DFT results

half-Heusler LiZnN (110), 7.0 Å film by PET-MAD-S 1.6 (machine-learned potential) -> surface energy 1.1 J/m²
SnGe₂SiO₈ (space group No. 2) by MACE-MPA-0+D3(BJ) (machine-learned potential) -> bulk modulus K 226 GPa
Ti₁₂AlIn₃N₄ (titanium aluminum indium nitride) (space group No. 229), point defect C(N), 25% C by PBE -> lattice parameter a 8.389 Å, average distance from the impurity site to the 6 nearest atoms 2.109 Å, change in average atomic volume 0.785 %
GaAlAsBi (11-20) (space group No. 160), 8.6 Å film by LDA (remark: doubtful: it includes the strain energy of another functional's geometry) -> surface energy 0.5 J/m²
MgSiN₂ (space group No. 160) by PBEsol -> computed largest gap near EF 1.520 eV, computed E_gap (HOMO-LUMO) 1.520 eV [experiment: MgSiN2 (wurtzite-type superstructure, orthorhombic, Pna21): band gap 5.6 eV (powder, X-ray absorption and emission spectroscopy)]
AlGa₇As₄Sb₄ (space group No. 6) by AM05 -> formation energy referenced to the R3m phases of Ga₂AsSb and Al₂AsSb -3.039 meV/atom
Ti2Ag (space group I4/mmm), Pt substituting for Ag, 1 in 9 by r2SCAN -> N(E) within ~0.4 eV of EF 0.649 states/eV per atom
m-ZrO₂ (010), 10.5 Å film by r2SCAN -> ionization potential (IP) 3.7 eV
LiB₂C₄ (space group No. 65), point defect C(B)⁰, 28-atom cell, from the pure elements by PBE+D3(BJ) (remark: doubtful: it includes the strain energy of another functional's geometry) -> energy of formation -1.4 eV
MnP-type PdSi (100), 11.1 Å film by PET-OMat-S (machine-learned potential) -> surface energy 1.4 J/m²
Al₅N₃As₂ (100) (space group No. 119), 3.5 Å film by PBE -> E_vac − E_CBM 3.5 eV
CsRbO6Cl2 (space group R3m) by PBE -> Voigt–Reuss–Hill shear modulus 4.88 GPa, Hill Young's modulus EH 12.37 GPa, elastic constant C11 27.69 GPa, elastic constant C12 10.43 GPa, elastic constant C13 8.90 GPa, elastic constant C33 5.91 GPa
GeSe₂ (space group No. 164), free-standing 2D crystal, 4 layers by LDA -> N(E) within ~0.2 eV of EF 0.325 states/eV per atom
ZnS (space group Cm), neutral S interstitial, 30-atom cell, Zn-rich by r2SCAN -> energy of formation 4.5 eV
ZrSSe (space group No. 156), free-standing 2D crystal, 1 layer by HSE06@PBE -> computed band gap 1.5 eV [experiment: bulk ZrSSe (alloy, P-3m1): band gap 1.32 eV (optical absorption)]
rock-salt PbSe (space group Fm-3m), Au substituting for Pb, 1 in 16 by PBE -> substitutional energy 2.3 eV